First-principles data

Q: What does DFT (PBE) give for a wurtzite MgTe(10$\bar{1}$0) slab (space group P6$_3$mc, no. 186) (16.0 Å thick layer)?
A: The CBM depth below vacuum is 3.4 eV.

Task: estimate the LAK result for an Al$_2$AsSb(11$\bar{2}$0) slab (space group R3m, no. 160) (6.3 Å thick layer).
Answer: CBM depth below vacuum 4.8 eV

Q: What does WC give for a sheet of P?
A: The CBM depth below vacuum is 4.1 eV.

Experiment gives ZnO (P63mc) an electron affinity of 4.35 eV (approximate).
Q: What does DFT-LDA give for a body-centered tetragonal ZnO(1 0 0) slab (8.3 Å thick layer)?
A: The CBM depth below vacuum is 4.7 eV.

Task: estimate the r²SCAN+rVV10 result for a sheet of As$_2$O$_3$ (space group Fdd2, no. 43) (layer number N = 1).
Answer: CBM depth below vacuum 1.8 eV

Task: estimate the DFT (PBEsol) result for a sheet of GaS.
Answer: CBM depth below vacuum 3.8 eV

In the lab, the (110) surface of ZnSe (F-43m) shows an electron affinity of 4.12 eV ((110) face, photoemission ionisation energy minus band gap).
Task: estimate the DFT-LDA result for a ZnSe(1 1 0) slab (10.1 Å thick layer).
Answer: CBM depth below vacuum 4.4 eV

Task: estimate the r2SCAN meta-GGA result for a sheet of ZrS$_2$ (space group P$\bar{3}$m1, no. 164) (layer number N = 1).
Answer: CBM depth below vacuum 5.3 eV

When the (110) surface of InSb (F-43m) is measured, the electron affinity is 4.59 eV (single crystal, (110) face, photoelectric threshold minus gap).
Task: estimate the rSCAN result for an InSb(1 1 0) slab (13.8 Å thick layer).
Answer: CBM depth below vacuum 4.0 eV

Experiment gives HfO2 (phase not stated) an electron affinity of 2.7 eV.
Task: estimate the DFT (PBE) result for a tetragonal HfO$_2$(1 0 0) slab (7.1 Å thick layer).
Answer: CBM depth below vacuum 2.2 eV

Task: estimate the HSEsol result for a ScInO$_3$(0001) slab (space group R$\bar{3}$, no. 148) (19.1 Å thick layer).
Answer: CBM depth below vacuum 2.8 eV

Measurements on TiO2 (rutile, P42/mnm) find an electron affinity of 3.9 eV (approximate).
Task: estimate the DFT (PBE) result for a TiO$_2$-II(1 0 0) slab (6.9 Å thick layer).
Answer: CBM depth below vacuum 5.3 eV

As measured, SnO2 (rutile, P42/mnm) has an electron affinity of 4.5 eV (approximate, from conduction band minimum versus vacuum).
Q: What does HSE06 hybrid DFT give for the (100) surface of rutile SnO2 (space group P42/mnm) (4.8 Å film)?
A: The CBM depth below vacuum is 5.9 eV.

Q: What does PBE+D3 give for a MgCdHg$_3$S$_5$(1 0 0) slab (space group Imm2, no. 44) (8.3 Å thick layer)?
A: The CBM depth below vacuum is 4.6 eV.

Task: estimate the rev-vdW-DF2 result for a sheet of PbHgSe$_2$ (space group R3m, no. 160) (2L) (remark: doubtful).
Answer: CBM depth below vacuum 5.9 eV

Q: What does rev-vdW-DF2 give for a sheet of 1T-PtSe$_2$ (2L)?
A: The CBM depth below vacuum is 4.9 eV.